monoclinic Zn2P2S6 in C2/m, monoclinic / r2SCANh / calculated band gap 3.17 eV [observed: band gap 3.5 eV]
Sm2O3 in C2/m / revPBE / volume 15.6 Å³/atom [observed: volume 14.97 Å³/atom (diffraction)]